[optB88-vdW] Cd₆SSe₂Te₃ (space group P3m1), in the unit cell of Hg₆SSe₂Te₃: theoretical bandgap energy = 0.00 eV
[PBE] BaSrHfGeO₆ (space group F4̄3m) (remark: doubtful): directional harmonic mean hole mass ⟨1/mh*⟩⁻¹ = 1.153 m_0
[PET-OMat-S (machine-learned potential)] InN (space group F-43m), -1% biaxial strain in the (001) plane: E_strain = 1.482 meV per atom, mean in-plane stress σ∥ (positive = tensile) = -1.478 GPa
[PBEsol+SOC] Hf2HF (space group P-4m2), at 6 GPa: N(E) within ~0.2 eV of EF = 0.485 states/eV per atom, ⟨vF⟩ = 3.354 10⁵ m/s
[PBEsol] GaAl₂P₃ (space group C222), -1% isotropic strain within the (010) plane: average volume per atom = 20.1 Å3/atom
[PBE] ScZnAlC₂ (space group P4̄m2), pressure: 1.5 GPa: average volume per atom = 13.4 Å3/atom
[PBEsol] InGaAlN₃ (space group P3m1), uniaxially strained by +3.6% along [0001], zero transverse strain: average nearest-neighbor distance ⟨dNN⟩ = 1.994 angstrom, d_min(N–first shell) = 1.907 angstrom, maximum distance from N to its first-shell neighbors = 2.230 angstrom
[PBEsol] AgAlHf₂O₆ (space group P4/mmm) (remark: doubtful): N(E) within ~0.2 eV of EF = 0.164 states/eV per atom
[PBEsol] ZrSn2S3Se3, sheet (remark: doubtful): ionization potential (IP) = 6.05 eV
[PBE] BaSnN2C2S2Cl2 (space group Pm), -1.6% biaxial strain in the (001) plane: theoretical bandgap energy = 2.48 eV
[MACE-MPA-0 (machine-learned potential)] AgBiSe₂ (space group P3m1): average volume per atom = 32.8 Å3/atom; vs expt.: AgBiSe2 (R-3m): volume 24.77 Å³/atom (diffraction)
[GW (G0W0@PBE)] sphalerite ZnTe: theoretical bandgap energy = 1.95 eV; vs expt.: band gap 2.28 eV (298 K)
[PET-OMat-S (machine-learned potential)] Ti₃Ag (space group Pm3̄m), +1% isotropic strain within the (001) plane: average volume per atom = 17.3 Å3/atom; vs expt.: unstrained Ti3Ag (P4/mmm): volume 17.31 Å³/atom (diffraction)
[WC] rutile FeF2 (space group P42/mnm), +2% biaxial strain in the (001) plane, other dimensions held: total magnetic moment per atom = 0.00 μ_B/atom; vs expt.: FeF2 (amorphous): saturation moment per atom 1.3 μB (film, approximate; saturated at high field, below 21 K, magnetization)
[PBEsol] PtFe₃ (space group P4/mmm): average volume per atom = 12.4 Å3/atom; vs expt.: PtFe3 (Pm-3m): volume 12.97 Å³/atom (diffraction)
[PBE+rVV10L] VTiO₃ (space group Pm3̄m), pressure: 4 GPa: N(E) within ~0.2 eV of EF = 0.687 states/eV per atom, electron spin polarization in an energy window around EF = 99.21 %, largest atomic spin magnetic moment = 2.701 μB